DFT-HSE06 gives Ca2ZnTe2S [Cmc21] an E_f of -1.48 eV per atom. DFT-r2SCAN predicts that vanadium(II) sulfide (VS) [Pnma, #62] (no spin) has an atomic volume of 13.5 A^3/atom. Measurements on VS (Pnma) find a volume of 14.11 Å³/atom (diffraction). r2SCANh predicts that tetragonal double perovskite Sr2GaSbO6 has a net magnetization of 0.00 μB/atom. DFT-r2SCAN predicts that Mg4Pt2Ag intermetallic [R-3m, #166] has an RMS Fermi velocity v_F,rms of 7.94 10⁵ m/s, an a-axis plasma frequency of 6.03 eV, a plasma frequency ω_p along b of 6.03 eV and an ω_p (E ∥ c) of 4.72 eV.